First-principles data

| compound | symmetry | system | theory | remark | result | measured |
|---|---|---|---|---|---|---|
| tetragonal BeZn3S4 | I-42m | - | MACE-MPA-0 (machine-learned potential) | - | bulk modulus B_0 77 GPa | - |
| trigonal Ta2VC3 | P-3m1 | - | PET-OMAD-S (machine-learned potential) | - | elastic modulus C44 216.1 GPa; Poisson's ratio (Hill) 0.260; isotropic aggregate V_P 6.619 km s⁻¹; polycrystalline transverse sound velocity 3.770 km s⁻¹; θ_D^el 574.7 K | - |
| tetragonal Nb2Co2GaSb | I-42d | - | r2SCAN | doubtful | effective mass of electrons 0.30 mₑ | - |
| CaNi2Si | Pmmn | on the lattice of BaNi2Si | HSE06 | - | DOS within ~0.2 eV of E_F 0.276 states/eV per atom | - |
| rhombohedral BaCaPdCd | R3m | - | HSE06 | - | ΔH_f -0.45 eV/atom | - |
| cubic ZrFe4Au | F-43m | (001) in-plane biaxial strain of -1.5% | PBEsol | - | V/N 13.0 Å3/atom | - |
| monoclinic Lu2HfO5 | C2/c | - | PBEsol | without LO-TO splitting | top zone-centre optical mode 709 1/cm | - |
| TiPd2In | Fm-3m | - | r2SCAN | - | a 6.401 Å; crystal density 9.509 g/cc; ⟨d_NN⟩ 2.772 Å | a = 6.365 Å |